Simulation summary

PET-OMat-S (machine-learned potential) gives rhombohedral Rb3ScCl6 [R-3] a mean atomic volume of 34.5 Å³/atom. When Rb3ScCl6 (Fm-3m) is measured, the volume is 30.52 Å³/atom (293 K, diffraction).
MS0 predicts that tetragonal Ba2ZrSnO6 [P4/mmm] has a mean atomic volume of 14.5 Å³/atom.
PET-OMat-S (machine-learned potential) predicts that tetragonal BeCN2 [I-42d] has a mean atomic volume of 9.6 Å³/atom.
r²SCAN gives ScAuIn [F-43m] a mean atomic volume of 22.9 Å³/atom.